Computed values

When fcc copper is calculated with MACE-MPA-0 (machine-learned potential), the longitudinal speed of sound in a polycrystal is 4.681 km/s, the transverse speed of sound in a polycrystal is 2.286 km/s and the elastic Debye temperature is 333.5 K. When it is measured, the longitudinal speed of sound is 4660 m/s (sheet, grade M-1, acoustic wave velocities), the transverse speed of sound is 2260 m/s (mean value) and the Debye temperature is 343 K (low-temperature value). We ran DFT (PBE) on Br$_{3}$ClIn$_{4}$ [Cm, no. 8] and found that its longitudinal speed of sound in a polycrystal is 1.994 km/s, its transverse speed of sound in a polycrystal is 1.105 km/s and its elastic Debye temperature is 113.4 K. When MgCd2Zn3O6 [P31m] is calculated with DFT (PBE), the longitudinal speed of sound in a polycrystal is 5.296 km/s, the transverse speed of sound in a polycrystal is 2.422 km/s and the elastic Debye temperature is 339.6 K. When As$_{2}$Ga$_{3}$InN$_{2}$ [Pm, no. 6] is calculated with PET-OMat-S (machine-learned potential), the longitudinal speed of sound in a polycrystal is 4.909 km/s, the transverse speed of sound in a polycrystal is 2.654 km/s and the elastic Debye temperature is 335.4 K. We ran DFT (PBE) on SrSi2-type barium disilicide and found that its longitudinal speed of sound in a polycrystal is 4.820 km/s, its transverse speed of sound in a polycrystal is 2.827 km/s and its elastic Debye temperature is 316.5 K. Measurements on BaSi2 (Pnma) find a longitudinal speed of sound of 4.1 km/s (measured sound velocity) and a Debye temperature of 260 K. When α-germanium is calculated with GFN1-xTB (tight binding), the longitudinal speed of sound in a polycrystal is 4.780 km/s, the transverse speed of sound in a polycrystal is 2.567 km/s and the elastic Debye temperature is 294.3 K. Experiment gives it a longitudinal speed of sound of 5400 m/s, a transverse speed of sound of 3.207 km/s (cubic, 0 K) and a Debye temperature of 370 K (diamond, 0 K). We ran PET-MAD-S 1.6 (machine-learned potential) on AlAsIn$_{4}$P$_{3}$Sb [Pm, no. 6] and found that its longitudinal speed of sound in a polycrystal is 4.508 km/s, its transverse speed of sound in a polycrystal is 2.426 km/s and its elastic Debye temperature is 269.4 K. When cubic BAs [F-43m] is calculated with PET-OMat-S (machine-learned potential), the longitudinal speed of sound in a polycrystal is 7.502 km/s, the transverse speed of sound in a polycrystal is 4.838 km/s and the elastic Debye temperature is 656.3 K. Experimentally, it has a Debye temperature of 800 K (zincblende). When CSi$_{22}$Sn [P1, no. 1] is calculated with MACE-MPA-0 (machine-learned potential), the longitudinal speed of sound in a polycrystal is 7.207 km/s, the transverse speed of sound in a polycrystal is 4.136 km/s and the elastic Debye temperature is 503.4 K. We ran DFT (PBE) on GeMg$_{2}$O$_{6}$Ti [R3, no. 146] and found that its longitudinal speed of sound in a polycrystal is 8.014 km/s, its transverse speed of sound in a polycrystal is 4.427 km/s and its elastic Debye temperature is 674.7 K. We ran RPBE on zinc-blende InAs [F-43m] (remark: doubtful: the k-mesh, or the interpolation on it, may be too coarse) and found that its longitudinal speed of sound in a polycrystal is 3.701 km/s, its transverse speed of sound in a polycrystal is 1.934 km/s and its elastic Debye temperature is 204.7 K. Experiment gives it a longitudinal speed of sound of 4.2 km/s, a transverse speed of sound of 2.35 km/s and a Debye temperature of 249 K (sphalerite). When PdNi2 [P-3m1] is calculated with DFT (PBE), the longitudinal speed of sound in a polycrystal is 5.350 km/s, the transverse speed of sound in a polycrystal is 2.778 km/s and the elastic Debye temperature is 397.9 K. We ran PET-OMat-S (machine-learned potential) on C$_{3}$Ge$_{3}$Si$_{5}$Sn [Cm, no. 8] and found that its longitudinal speed of sound in a polycrystal is 6.738 km/s, its transverse speed of sound in a polycrystal is 3.985 km/s and its elastic Debye temperature is 517.4 K. When AlGaBP3 [Pm] is calculated with SevenNet-0+D3(BJ) (machine-learned potential), the longitudinal speed of sound in a polycrystal is 6.644 km/s, the transverse speed of sound in a polycrystal is 3.273 km/s and the elastic Debye temperature is 426.1 K. When Al$_{6}$AsN$_{3}$P$_{2}$ [P31m, no. 157] is calculated with PET-OMAD-S (machine-learned potential), the longitudinal speed of sound in a polycrystal is 7.494 km/s, the transverse speed of sound in a polycrystal is 3.862 km/s and the elastic Debye temperature is 518.8 K. When GeO$_{8}$SiSn$_{2}$ [Immm, no. 71] is calculated with DFT (PBEsol), the longitudinal speed of sound in a polycrystal is 7.797 km/s, the transverse speed of sound in a polycrystal is 4.300 km/s and the elastic Debye temperature is 654.2 K. When Mg2Si [Fm-3m] is calculated with PET-OMat-S (machine-learned potential), the longitudinal speed of sound in a polycrystal is 7.869 km/s, the transverse speed of sound in a polycrystal is 4.818 km/s and the elastic Debye temperature is 569.5 K. Experimentally, it has a Debye temperature of 578 K (from elastic constants, from measured elastic constants). We ran DFT (PBEsol) on As$_{4}$CdMgSi$_{2}$ [I$\bar{4}$, no. 82] and found that its longitudinal speed of sound in a polycrystal is 4.915 km/s, its transverse speed of sound in a polycrystal is 2.615 km/s and its elastic Debye temperature is 303.5 K. We ran DFT (LDA) on C$_{7}$GeSi$_{7}$Sn [R3m, no. 160] and found that its longitudinal speed of sound in a polycrystal is 9.144 km/s, its transverse speed of sound in a polycrystal is 5.468 km/s and its elastic Debye temperature is 789.8 K. We ran PET-OMAD-S (machine-learned potential) on As$_{4}$Ge$_{3}$ [P$\bar{4}$3m, no. 215] and found that its longitudinal speed of sound in a polycrystal is 3.808 km/s, its transverse speed of sound in a polycrystal is 2.069 km/s and its elastic Debye temperature is 242.8 K. We ran DFT (LDA) on CaMg$_{3}$Se$_{4}$ [Pm$\bar{3}$m, no. 221] and found that its longitudinal speed of sound in a polycrystal is 5.393 km/s, its transverse speed of sound in a polycrystal is 3.215 km/s and its elastic Debye temperature is 382.5 K. We ran DFT (PBEsol) on AlGa3H12 [R-3m] and found that its longitudinal speed of sound in a polycrystal is 5.793 km/s, its transverse speed of sound in a polycrystal is 3.706 km/s and its elastic Debye temperature is 529.1 K. We ran DFT (PBEsol) on In3GaAlP5 [#44] and found that its longitudinal speed of sound in a polycrystal is 5.389 km/s, its transverse speed of sound in a polycrystal is 2.971 km/s and its elastic Debye temperature is 345.5 K. We ran PET-OMat-S (machine-learned potential) on As$_{3}$Ga$_{6}$N$_{2}$P [P1, no. 1] and found that its longitudinal speed of sound in a polycrystal is 5.434 km/s, its transverse speed of sound in a polycrystal is 3.166 km/s and its elastic Debye temperature is 395.8 K.